According to M06-SX, Ge9Si (R3m) has a calculated direct band gap of 0.966 eV.
According to DD-RSH-CAM, AgMn2InTe4 (silver manganese indium telluride) (I-42m) has a net magnetic moment μ of 0.0 Bohr magnetons per atom.
According to r²SCAN+D3(BJ), Cu2SnCl6 (R-3) (remark: doubtful) has a hole effective mass m_h* harmonically averaged over directions of 4.186 m_0.
According to GGA-PBEsol, Mn3PtAs (manganese platinum arsenide) (P-4m2) has an average DOS within approximately ±0.4 eV of the Fermi level of 0.765 states/eV per atom and a maximum site-projected spin moment of 3.281 Bohr magnetons.
At the optB86b-vdW level, CaAu2GaGe (calcium gold gallium germanide) (I4mm) shows a cell volume per atom of 21 Å^3/atom.
According to rev-vdW-DF2, 2H-MoTe2 (P63/mmc) (+0.75% uniaxial strain along [1-100]) has a lattice constant a of 3.568 Å, a unit-cell edge length c of 14.08 Å, a ρ of 7.549 g/cm^3, an average nearest-neighbor distance of 2.739 Å, a shortest Te–neighbor distance in the first coordination shell of 2.739 Å and a maximum first-shell bond length around tellurium of 2.744 Å. As measured, unstrained MoTe2 (hexagonal, P63/mmc) has a density of 7.7 g/cm³ (298 K). As measured, unstrained MoTe2 (P63/mmc) has a = 3.52, c = 13.91 Å (single crystal, 100 K, single-crystal X-ray diffraction).
At the HSE06 hybrid DFT level, AlGa3S6 (P1) (remark: without LO-TO splitting) shows a highest phonon wavenumber at q = 0 (without LO–TO splitting) of 499 cm-1.
At the PET-OMAD-S (machine-learned potential) level, Ti2GaSb3 (titanium gallium antimonide) (P-4m2) shows a G_Hill of 65.48 GPa, a VRH Young's modulus of 160.2 GPa, a C11 of 155.0 GPa, a C12 of 77.61 GPa, a C13 of 53.69 GPa and a C33 of 190.2 GPa.
According to r²SCAN+D3(BJ)+SOC, TiAl5 (Cm) has a ΔE_f of -0.2 eV/atom.
At the GGA-PBEsol level, LaYSc2Au4Al4 (C2/m) shows a cell volume per atom of 20 Å^3/atom.
At the N12 level, PbCd2Se3 (lead cadmium selenide) (Imm2) shows a calculated bandgap of 1.5 eV.
At the r²SCAN+rVV10 level, CdMg4S2Te3 (Cm) shows a ΔE_f of -1.1 eV/atom.
At the PET-MAD-S 1.6 (machine-learned potential) level, the Au-Cu compound AuCu (I41/amd) shows a cell volume per atom of 15 Å^3/atom. In the lab, AuCu (P4/mmm) shows a volume of 14.39 Å³/atom (diffraction).
According to r2SCAN meta-GGA, LuMoO4Cl (P-1) (remark: without LO-TO splitting) has a highest phonon wavenumber at q = 0 (without LO–TO splitting) of 968 cm-1.
At the GGA-PBEsol level, Zr3Cu2 (I4/mmm) (at 4 GPa) shows an average DOS within approximately ±0.2 eV of the Fermi level of 0.724 states/eV per atom.
According to MACE-MPA-0 (machine-learned potential), HgZn4Te5 (mercury zinc telluride) (R3m) (uniaxial strain ε = -1.5% along [1-100]) has a lowest optical phonon frequency at Γ (imaginary shown as negative) of 22.19 cm-1.
At the r2SCAN meta-GGA level, the Ti-Pd-Al compound TiPdAl (P63/mmc) ((0001) in-plane biaxial strain of +2%) shows an average DOS within approximately ±0.2 eV of the Fermi level of 0.650 states/eV per atom, an energy relative to the unstrained structure of 9.577 meV atom⁻¹ and a half-trace of the in-plane stress tensor (compression negative) of 5.303 GPa.
According to GGA-PBEsol, InGaP2 (indium gallium phosphide) (Cm) has a cell volume per atom of 23 Å^3/atom.
According to r2SCAN meta-GGA, LuScAs2O8 (I-4) has a cell volume per atom of 11 Å^3/atom.
At the SevenNet-0 (machine-learned potential) level, Ba2ScO4 (barium scandium oxide) (I4/mmm) shows a ΔE_f of -2.8 eV/atom.
At the GW (G0W0@PBEsol) level, magnesium hexafluorostannate (P312) shows a calculated bandgap of 9.3 eV.
At the optPBE-vdW level, lithium niobite (P63/mmc) (uniaxial strain ε = +2% along [11-20]) shows a calculated bandgap of 1.4 eV.
According to HSE06 hybrid DFT, zirconium monosulfide (P-62m) has a ΔE_f of -1.6 eV/atom.
According to HSE06 hybrid DFT, Cu2CdPbS2Te2 (Fmm2) (at a pressure of 2 GPa) has a calculated bandgap of 0.0 eV.